First-principles data

1. ordered ZnSe$_{0.5}$Te$_{0.5}$ (space group Pmn2$_1$, #31): DFT (PBEsol) G$_{Hill}$ 26.28 GPa, VRH Young's modulus 68.27 GPa, isotropic Poisson ratio (VRH) 0.299, longitudinal acoustic velocity (polycrystalline average) 4.046 km s⁻¹, speed of sound (shear waves, polycrystal) 2.167 km s⁻¹
2. ordered Ba$_{0.5}$Sr$_{0.5}$In$_{0.25}$Ga$_{0.75}$Al (space group I4mm, #107): PBEsol+D3 near-Fermi-level density of states (DOS, window half-width ≈ 0.4 eV) 0.376 states/eV per atom
3. VRh (space group P2/m, #10): DFT (r2SCAN) (remark: without LO-TO splitting) highest Γ-point phonon frequency 294 cm⁻¹
4. Al$_2$O$_3$ (alumina) (space group Cmc2$_1$, #36), +2% biaxial strain in the (001) plane: PET-OMat-S (machine-learned potential) V/N 14 A^3/atom; vs observed: unstrained Al2O3 (R-3c): volume 8.49 Å³/atom (298 K, diffraction)
5. MoI3 (space group C2/m): BEEF-vdW V/N 40 A^3/atom
6. LaRh$_2$Si$_2$N (space group I4/mmm, #139): DFT (PBEsol) V/N 16 A^3/atom
7. MoO₈TiY₂ (space group I4̄, #82): DFT (r2SCAN) average electron effective mass 2.92 m_e
8. Cu2VS4 (space group P-42m): rVV10 K$_0$ 29 GPa
9. MgTiN2 (space group R-3m), +1% biaxial strain in the (0001) plane: revM06 theoretical band-gap energy 3.1 eV
10. KTlCu4Nb2S8 (space group Pm): hybrid DFT (HSE06) average distance between K and its 19 nearest neighbours 3.975 angstrom, average distance between Tl and its 19 nearest neighbours 3.980 angstrom
11. Cu8Ga (space group I4/mmm): PET-OMat-S (machine-learned potential) second-order elastic constant C$_{44}$ 68.49 GPa, isotropic Poisson ratio (VRH) 0.348, longitudinal acoustic velocity (polycrystalline average) 4.707 km s⁻¹, speed of sound (shear waves, polycrystal) 2.270 km s⁻¹, θ$_D$^el 330.5 K
12. Ra$_2$SeF$_2$ (space group I4/mmm, #139): DFT (PBEsol) V/N 26 A^3/atom
13. SrMgZn$_2$F$_8$ (space group Cmmm, #65), +2.4% biaxial strain in the (001) plane: DFT (r2SCAN) cell parameter a 6.853 angstrom, b-axis length 7.200 angstrom, length of lattice vector c 6.532 angstrom, density ρ 4.067 g/cm³, mean distance to the closest neighbouring atom 2.062 angstrom, min. Zn–1NN distance 2.008 angstrom
14. RuAl2 (space group Fddd), -0.75% uniaxial strain along [010]: DFT (PBEsol) lowest Γ-point phonon frequency excluding acoustic modes (imaginary reported as negative) 132.3 cm⁻¹
15. Sc$_2$InN$_3$ (space group I4/mmm, #139), at 10 GPa: DFT (r2SCAN) (V − V$_0$)/V$_0$ -4.404 %
16. ordered Hf$_{0.5}$Ti$_{0.5}$GaSb (space group Imma, #74): PET-OMat-S (machine-learned potential) G$_{Hill}$ 35.06 GPa, VRH Young's modulus 92.10 GPa, highest zone-center phonon frequency of the computed cell 221.4 cm⁻¹, ΔE$_{mix}$ vs. P4/nmm TiGaSb and P4/nmm HfGaSb 15.42 meV per atom, isotropic Poisson ratio (VRH) 0.313, longitudinal acoustic velocity (polycrystalline average) 3.974 km s⁻¹